| Compound | Space group | Case | Functional | Remark | Electronic dielectric constant | experiment |
|---|---|---|---|---|---|---|
| ordered chalcopyrite ZnSnP2 | - | - | PBE0 | - | 9.36 | electronic permittivity = 8.08 (chalcopyrite, 300 K) |
| InBr | Cmcm, orthorhombic | - | PBE0 | - | 5.98 | electronic permittivity = 6.5 |
| cubic perovskite BaZrO3 | - | - | HSEsol | - | 4.29 | electronic permittivity = 4 |
| rutile-type MnF2 | - | - | revPBE+D3 | D3 may have made this false | 2.79 | electronic permittivity = 2.25 (rutile, single crystal, along c, infrared reflectivity) |
| delafossite CuAlO2 | R-3m | - | PBE | - | 5.59 | electronic permittivity = 5.1 (single crystal, in the basal plane, fit to refractive-index dispersion from interference fringes) |
| α-Cr2O3 | - | - | PBEsol | - | 11.6 | electronic permittivity = 6.5 (square of refractive index) |
| α-GaN | - | - | HSEsol | - | 5.09 | electronic permittivity = 5.4 (wurtzite) |
| trirutile MgTa2O6 | - | - | PBE0 | - | 4.33 | - |
| cubic BaSnO3 | Pm-3m | - | r2SCAN | - | 4.35 | electronic permittivity = 3.39 (cubic perovskite, single crystal, melt-grown, ellipsometry) |
| tetragonal KN3 | - | - | HSE06 | - | 2.40 | electronic permittivity = 2.3 |
| Nd2Ti2O7 | P21, monoclinic | - | r2SCAN | - | 5.08 | - |
| Bi4O3(BO3)2 | P21/c, monoclinic | - | HSE06+D3 | - | 4.78 | - |
| HgSb4S8 | C2/c, monoclinic | - | r2SCAN+D3 | - | 10.2 | electronic permittivity = 7 (livingstonite, 295 K) |
| scheelite-type EuWO4 | - | - | PBE0 | - | 3.68 | electronic permittivity = 3.24 (scheelite type) |
| rock-salt NaI | - | geometry from r2SCAN plus rVV10 nonlocal correlation | r2SCAN+rVV10 with independent particles and r2SCAN+rVV10's gap | - | 3.52 | electronic permittivity = 2.91 (NaCl structure, square of refractive index) |
| ferroelectric LiNbO3 | - | at the r2SCAN+D4 geometry | r2SCAN | - | 4.92 | electronic permittivity = 4.5 (single crystal, at 1060 nm, square of refractive index at 1.06 um) |
| LiCuVO4 | Imma | - | revPBE+D3 | - | 6.94 | - |
| periclase (MgO) | - | - | LDA | - | 3.18 | electronic permittivity = 2.944 (single crystal, 300 K) |
| rock-salt BaS | - | geometry from r2SCAN plus rVV10 nonlocal correlation | r2SCAN+rVV10 with independent particles and r2SCAN+rVV10's gap | - | 4.74 | electronic permittivity = 4.5 (rock-salt) |
| 3C-SiC | F-43m, cubic | structure from r2SCAN relaxation | r2SCAN with independent particles and HSE06's gap | - | 6.12 | electronic permittivity = 6.52 (3C, index squared extrapolated to zero photon energy, refractive index extrapolation) |
| Li2MoO4 | R-3, rhombohedral | - | PBE+U | - | 2.83 | - |
| Sr2CuO2Br2 | I4/mmm, tetragonal | at the r2SCAN+U+rVV10 geometry | HSE06 | on the structure from r²SCAN+U+rVV10 | 3.97 | - |
| perovskite PrScO3 | - | - | revPBE+D3 | - | 4.91 | - |
| rutile TiO2 | P42/mnm | - | HSEsol | - | 6.05 | electronic permittivity = 6.34 (average over crystal directions) |
| alpha-CsCl | Pm-3m | - | HSE06+D3 | - | 2.76 | electronic permittivity = 2.6 (table mostly at 300 K) |
| beta-Mg2Si | - | - | revPBE+D3 | - | 14.3 | electronic permittivity = 13.3 |
| CaWO4 | I41/a | - | RPBE | - | 3.56 | electronic permittivity = 3.4 (in the basal plane) |
| ZnMoO4 | P-1, triclinic | - | PBE+D3 | D3 may have made this false | 3.74 | - |
| CdSnP2 chalcopyrite | - | - | r2SCAN0 | - | 8.96 | electronic permittivity = 10 (chalcopyrite, 300 K, unpolarized, infrared) |
| NaCl-type CsF | - | - | BLYP | - | 2.22 | electronic permittivity = 2.2 |
| santarosaite (CuB2O4) | - | - | PBE0 | - | 3.13 | - |
| alpha-TeO2 | P41212, tetragonal | geometry from r2SCAN plus rVV10 nonlocal correlation | r2SCAN | - | 5.18 | electronic permittivity = 5.38 (alpha, tetragonal paratellurite, single crystal, along c, 300 K, FT-IR reflectance) |